r2SCAN predicts that hexagonal Al2BaO4 in P6_3, hexagonal has a maximum phonon wavenumber of 944 1/cm, a highest zone-centre LO frequency of 944 1/cm, an average phonon frequency of 414 1/cm, a TD derived from the average phonon frequency of 794 K, a maximum phonon gap width Δω_max of 76 1/cm and a zero-point energy of 77.0 meV atom⁻¹.

r2SCAN+rVV10 gives C10H8O6Zn in C2/c, monoclinic a maximum phonon wavenumber of 3210 1/cm, an average phonon frequency of 1021 1/cm, a TD derived from the average phonon frequency of 1959 K, a maximum phonon gap width Δω_max of 1351 1/cm, a zero-point energy of 189.9 meV atom⁻¹ and a specific heat cv at 298 K of 0.898 J/g·K.

r2SCAN+rVV10 predicts that InTe in P-6m2, hexagonal has a maximum phonon wavenumber of 206 1/cm, an average phonon frequency of 106 1/cm, a TD derived from the average phonon frequency of 204 K, a maximum phonon gap width Δω_max of 34 1/cm, a zero-point energy of 19.8 meV atom⁻¹ and a specific heat cv at 298 K of 0.200 J/g·K. As measured, InTe (I4/mcm) has a Debye temperature of 169 K (single crystal, calorimetric, T^3 term of the specific heat).

r2SCAN+rVV10 predicts that PtHo7I12 in R-3, rhombohedral (remark: has imaginary modes; may be too low, without LO-TO splitting) has a maximum phonon wavenumber of 181 1/cm.

r2SCAN+U predicts that orthorhombic FeNdO3 has a maximum phonon wavenumber of 659 1/cm, an average phonon frequency of 319 1/cm, a TD derived from the average phonon frequency of 612 K, a maximum phonon gap width Δω_max of 54 1/cm, a zero-point energy of 59.4 meV atom⁻¹ and a specific heat cv at 298 K of 0.404 J/g·K.

r2SCAN+rVV10 gives CuZnO3H3Cl in P2_1/m, monoclinic a maximum phonon wavenumber of 3700 1/cm, a highest zone-centre LO frequency of 3700 1/cm, an average phonon frequency of 759 1/cm, a TD derived from the average phonon frequency of 1456 K, a maximum phonon gap width Δω_max of 2712 1/cm and a zero-point energy of 141.2 meV atom⁻¹.

r2SCAN gives half-Heusler CoTiAs a maximum phonon wavenumber of 361 1/cm, a highest zone-centre LO frequency of 361 1/cm, an average phonon frequency of 235 1/cm, a TD derived from the average phonon frequency of 451 K, a maximum phonon gap width Δω_max of 13 1/cm and a zero-point energy of 43.7 meV atom⁻¹.

r2SCAN gives Ni8Co in I4/mmm, tetragonal a maximum phonon wavenumber of 303 1/cm, an average phonon frequency of 214 1/cm, a TD derived from the average phonon frequency of 410 K, a maximum phonon gap width Δω_max of 0 1/cm, a zero-point energy of 39.8 meV atom⁻¹ and a specific heat cv at 298 K of 0.387 J/g·K.